Computed values

Within PBEsol+DMFT, zinc-blende CoN (-4.5% uniaxial deformation along [110], cell otherwise fixed) is found to have a calculated band gap of 0.0 eV.

Hf3Ru2Au in P4/mmm was studied in r²SCAN, where its density equals 14.57 g/cm³, its mean distance to the nearest neighbour equals 2.822 Å, its lattice constant a equals 3.223 Å, its lattice constant c equals 10.25 Å and its mean distance from the Au site to its 8 nearest neighbours equals 2.948 Å.

Within r²SCAN, Bi2O2Se in I4/mmm (at 5 GPa) is found to have a lattice constant a of 3.844 Å, a lattice constant c of 11.99 Å, a density of 9.917 g/cm³, a mean distance to the nearest neighbour of 2.484 Å, a shortest distance from Se to its first shell of neighbours of 3.225 Å and a longest distance from Se to its first shell of neighbours of 3.844 Å. Measurements on Bi2O2Se (tetragonal layered, I4/mmm) at ambient pressure find a = 3.88, c = 12.16 Å.

Within GGA-PBEsol, Ba3PtO4 in I4/mmm, tetragonal (biaxial ε∥ = -1%, (001) plane) is found to have a volume of 17 Å³ per atom.